Calculated properties

r2SCAN gives monoclinic hafnium(IV) oxide (P2₁/c) a lattice constant a of 5.093 Å, a lattice constant b of 5.159 Å, a lattice constant c of 5.269 Å, a density of 10.24 g/cm³, a β of the conventional cell of 99.48 ° and a longest distance from O to its first shell of neighbours of 2.237 Å. Measurements on it find a = 5.116, b = 5.172, c = 5.295 Å (on the paper's own axes) and a density of 10.108 g/cm³ (monoclinic, baddeleyite type, 298 K, X-ray density).
r2SCAN predicts that monoclinic AlSiP (Cm) has a lattice constant a of 6.676 Å, a lattice constant b of 3.859 Å, a lattice constant c of 9.818 Å, a density of 2.320 g/cm³, a mean distance to the nearest neighbour of 2.338 Å and a mean distance from Si to its 4 nearest neighbours of 2.367 Å.
r2SCAN gives cubic Co₃Si (Fm3̄m) a lattice constant a of 5.541 Å, a density of 7.999 g/cm³ and a mean distance to the nearest neighbour of 2.399 Å.
r2SCAN predicts that YNi2GeP (I4mm) has a lattice constant a of 3.929 Å, a lattice constant c of 9.634 Å, a density of 6.921 g/cm³ and a mean distance to the nearest neighbour of 2.425 Å.
r2SCAN gives Al3NAs2 (I-4m2) (at 4 GPa) a lattice constant a of 3.691 Å, a lattice constant c of 15.02 Å, a density of 3.972 g/cm³, a mean distance to the nearest neighbour of 2.185 Å, a shortest distance from N to its first shell of neighbours of 2.009 Å and a longest distance from N to its first shell of neighbours of 2.009 Å.
HSE06+D3 predicts that BSe (Fmm2) has a lattice constant a of 3.219 Å, a lattice constant b of 14.79 Å, a lattice constant c of 5.570 Å, a density of 4.498 g/cm³ and a mean distance to the nearest neighbour of 1.893 Å.
r2SCAN gives CdZnSSe (Pm) a lattice constant a of 6.625 Å, a lattice constant b of 4.049 Å, a lattice constant c of 7.134 Å, a density of 5.012 g/cm³, a mean distance to the nearest neighbour of 2.420 Å and a β of the conventional cell of 90.02 °.
r2SCAN gives monoclinic K₂Li₄LaAcAs₄ (C2/m) (+0.5% equibiaxial strain in (001)) a lattice constant a of 19.18 Å, a lattice constant b of 4.514 Å, a lattice constant c of 7.777 Å, a density of 4.174 g/cm³, a mean distance to the nearest neighbour of 2.826 Å and a shortest distance from La to its first shell of neighbours of 3.176 Å.
r2SCAN gives trigonal RaMgPH (P3m1) (-0.5% equibiaxial strain in (0001)) a lattice constant a of 4.445 Å, a lattice constant c of 5.325 Å, a density of 5.144 g/cm³, a mean distance to the nearest neighbour of 2.261 Å, a shortest distance from Mg to its first shell of neighbours of 1.903 Å and a longest distance from Mg to its first shell of neighbours of 1.903 Å.
r2SCAN gives tetragonal Au₂AgZn (P4/mmm) a lattice constant a of 2.977 Å, a lattice constant c of 7.450 Å, a density of 14.27 g/cm³, a mean distance to the nearest neighbour of 2.759 Å, a shortest distance from Au to its first shell of neighbours of 2.704 Å and a longest distance from Au to its first shell of neighbours of 2.977 Å.
r2SCAN gives tetragonal La₂Rh₄ZnGe₃ (P4̄m2) a lattice constant a of 4.254 Å, a lattice constant c of 10.24 Å, a density of 8.720 g/cm³ and a mean distance to the nearest neighbour of 2.637 Å.
r2SCAN gives hexagonal In₂GaAlO₆ (P6̄m2) (+2.4% equibiaxial strain in (0001)) a lattice constant a of 3.372 Å, a lattice constant c of 11.71 Å, a density of 6.084 g/cm³, a mean distance to the nearest neighbour of 1.968 Å, a shortest distance from In to its first shell of neighbours of 2.202 Å and a longest distance from In to its first shell of neighbours of 2.203 Å.
r2SCAN gives orthorhombic Zr₄Mo₄Al₃Ga (Amm2) (+1.2% equibiaxial strain in (001)) a lattice constant a of 5.467 Å, a lattice constant b of 5.467 Å, a lattice constant c of 14.79 Å, a density of 6.759 g/cm³, a mean distance to the nearest neighbour of 2.756 Å and a shortest distance from Ga to its first shell of neighbours of 2.739 Å.
r2SCAN gives rhombohedral CaBi₂TiO₆ (R3) (under 6 GPa pressure) a lattice constant a of 5.733 Å, a lattice constant c of 13.93 Å, a density of 7.559 g/cm³, a mean distance to the nearest neighbour of 2.053 Å and a mean distance from the Ti site to its 6 nearest neighbours of 1.977 Å.
r2SCAN+D3(BJ) gives Sb2Se2Te (R3m) (-3% uniaxial strain along [0001]) a lattice constant a of 4.139 Å, a lattice constant c of 28.64 Å, a density of 6.203 g/cm³, a mean distance to the nearest neighbour of 2.903 Å, a shortest distance from Se to its first shell of neighbours of 2.815 Å and a longest distance from Se to its first shell of neighbours of 3.011 Å. As measured, unstrained Sb2Se2Te (R3m) has a = 4.112, c = 29.495 Å (diffraction).
PBEsol gives α-TiAu a lattice constant a of 3.305 Å, a lattice constant c of 6.014 Å, a density of 12.38 g/cm³ and a mean distance to the nearest neighbour of 2.702 Å. In the lab, TiAu (P4/nmm) shows a = 3.33 Å (TiCu type (B11), room-temperature phase).
r2SCAN gives tetragonal BeAgVO₄ (I4̄) a lattice constant a of 4.878 Å, a lattice constant c of 7.584 Å, a density of 4.267 g/cm³ and a mean distance to the nearest neighbour of 1.743 Å.
r2SCAN predicts that InAl2P3 (P3m1) (+1% biaxial strain in the (0001) plane) has a lattice constant a of 4.007 Å, a lattice constant c of 9.691 Å, a density of 3.225 g/cm³, a mean distance to the nearest neighbour of 2.396 Å, a shortest distance from Al to its first shell of neighbours of 2.353 Å and a longest distance from Al to its first shell of neighbours of 2.426 Å.
PBEsol predicts that tetragonal MgZr₄Zn (P4/mmm) has a lattice constant a of 3.024 Å, a lattice constant c of 13.66 Å, a density of 6.043 g/cm³, a mean distance to the nearest neighbour of 2.979 Å and a mean distance from Zr to its 12 nearest neighbours of 3.095 Å.
r2SCAN gives cubic calcium hexafluoroplumbate(IV) (CaPbF₆) (Fm3̄m) (under 6 GPa pressure) a lattice constant a of 8.383 Å, a density of 4.073 g/cm³, a mean distance to the nearest neighbour of 2.049 Å, a shortest distance from F to its first shell of neighbours of 2.034 Å, a longest distance from F to its first shell of neighbours of 2.158 Å and a change in volume of -8.063 %. In the lab, CaPbF6 (Fm-3m) at ambient pressure shows a = 8.476 Å (diffraction).
r2SCAN predicts that orthorhombic In₃AlP₃As (Amm2) (-1.2% equibiaxial strain in (010)) has a lattice constant a of 4.090 Å, a lattice constant b of 8.325 Å, a lattice constant c of 11.55 Å, a density of 4.553 g/cm³, a mean distance to the nearest neighbour of 2.462 Å and a shortest distance from Al to its first shell of neighbours of 2.387 Å.
r2SCAN+D3(BJ) gives monoclinic Sn₃S₂Se₄ (Cm) a lattice constant a of 13.92 Å, a lattice constant b of 3.772 Å, a lattice constant c of 8.971 Å, a density of 5.383 g/cm³, a mean distance to the nearest neighbour of 2.639 Å and a β of the conventional cell of 105.4 °.
PBEsol gives Y2AuCuGe2 (P3m1) a lattice constant a of 4.331 Å, a lattice constant c of 7.131 Å, a density of 8.364 g/cm³ and a mean distance to the nearest neighbour of 2.677 Å.
r2SCAN predicts that tetragonal Mg₂CdZn₂S₅ (I4̄m2) has a lattice constant a of 3.945 Å, a lattice constant c of 28.12 Å, a density of 3.430 g/cm³ and a mean distance to the nearest neighbour of 2.406 Å.
HSE06 predicts that cubic Mg₆NPBi₂ (Fm3̄m) has a lattice constant a of 9.263 Å, a density of 5.088 g/cm³ and a mean distance to the nearest neighbour of 2.397 Å.
r2SCAN predicts that monoclinic CuPb₂As₃ (Cc) (+3% equibiaxial strain in (010)) has a lattice constant a of 7.638 Å, a lattice constant b of 12.50 Å, a lattice constant c of 7.611 Å, a density of 6.839 g/cm³, a mean distance to the nearest neighbour of 2.520 Å and a shortest distance from As to its first shell of neighbours of 2.386 Å.
r2SCAN predicts that tetragonal NbMoVCrC₂ (P4mm) has a lattice constant a of 3.107 Å, a lattice constant c of 7.144 Å, a density of 7.607 g/cm³, a mean distance to the nearest neighbour of 2.023 Å, a mean distance from Cr to its nearest neighbour of 1.934 Å and a mean distance from V to its nearest neighbour of 1.971 Å.
r2SCAN gives double perovskite Ba₂MgTeO₆ a lattice constant a of 8.127 Å, a density of 6.467 g/cm³ and a mean distance to the nearest neighbour of 2.143 Å.
r2SCAN predicts that Hf2Pd3Ag (P4mm) has a lattice constant a of 3.443 Å, a lattice constant c of 8.705 Å, a density of 12.62 g/cm³, a mean distance to the nearest neighbour of 2.791 Å and a mean distance from Hf to its 10 nearest neighbours of 2.843 Å.
r2SCAN predicts that rhombohedral InAu₂Sb (R3̄m) (uniaxial strain ε = +1.6% along [11̄00]) has a lattice constant a of 4.220 Å, a lattice constant c of 18.09 Å, a density of 11.44 g/cm³, a mean distance to the nearest neighbour of 2.846 Å, a shortest distance from Sb to its first shell of neighbours of 2.851 Å and a longest distance from Sb to its first shell of neighbours of 2.856 Å.
r2SCAN predicts that rhombohedral Ta₂W₄Mo (R3̄m) has a lattice constant a of 4.509 Å, a lattice constant c of 19.52 Å, a density of 17.30 g/cm³ and a mean distance to the nearest neighbour of 2.730 Å.
r2SCAN gives orthorhombic germanium ditelluride (GeTe₂) (Pbcn) a lattice constant a of 6.085 Å, a lattice constant b of 7.721 Å, a lattice constant c of 7.935 Å, a density of 5.841 g/cm³, a mean distance to the nearest neighbour of 2.848 Å and a mean distance from Ge to its 6 nearest neighbours of 3.026 Å.